Computed values

At the DSH level, MgSeTeZn (space group Cc) shows a theoretical smallest valence-to-conduction band gap at the same k-point of 3.263 eV.

At the HSE06 hybrid DFT level, Nb2O9Pb3Sr (space group P-3m1) shows a theoretical smallest valence-to-conduction band gap at the same k-point of 3.920 eV.

According to HSE06+D3, Br3F (space group Cmc2_1) has a theoretical smallest valence-to-conduction band gap at the same k-point of 3.132 eV.

At the HSE06 hybrid DFT level, Al3Ga2N5 (space group I4/mmm) (P = 2 GPa) shows a theoretical smallest valence-to-conduction band gap at the same k-point of 4.353 eV. Experiment gives Al0.6Ga0.4N (alloy, wurtzite, P63mc) a band gap of 4.72 eV (film, 295 K, optical transmission).

At the HSE06 hybrid DFT level, MgSe2Te2Zn3 (space group P3m1) (under biaxial strain of -3.6% in the (0001) plane, other dimensions fixed) shows a theoretical smallest valence-to-conduction band gap at the same k-point of 1.710 eV, an E_strained − E_unstrained of 26.94 meV per atom and a half-trace of the in-plane stress tensor (compression negative) of -4.787 GPa.

At the r²SCANh+SOC level, Mg4Se3Te (space group Cm) (uniaxial strain ∥ [010]: -0.5%) shows a theoretical smallest valence-to-conduction band gap at the same k-point of 3.006 eV.

At the evGW@r²SCAN level, CsLiMgO2 (space group C2/m) shows a theoretical smallest valence-to-conduction band gap at the same k-point of 6.315 eV.

At the HSE06 hybrid DFT level, Hg3Pb3SeTe5 (space group Pmm2) (same cell size and shape as Cd3Hg3SeTe5) shows a theoretical smallest valence-to-conduction band gap at the same k-point of 1.105 eV.

At the DFT-LDA level, CsI3Zn (space group Cmc2_1) shows a theoretical smallest valence-to-conduction band gap at the same k-point of 2.891 eV.

At the HSE06 hybrid DFT level, CdS2Zn (space group R3m) shows a theoretical smallest valence-to-conduction band gap at the same k-point of 2.392 eV.

According to GW (G₀W₀@r²SCAN), Al2PSb (space group R3m) (P = 1 GPa) has a theoretical smallest valence-to-conduction band gap at the same k-point of 1.385 eV.

At the HSE06+D3(BJ) level, Mo3S2Se6Ti (space group P3m1) (-3% (0001) biaxial strain) (remark: doubtful) shows a theoretical smallest valence-to-conduction band gap at the same k-point of 0.673 eV.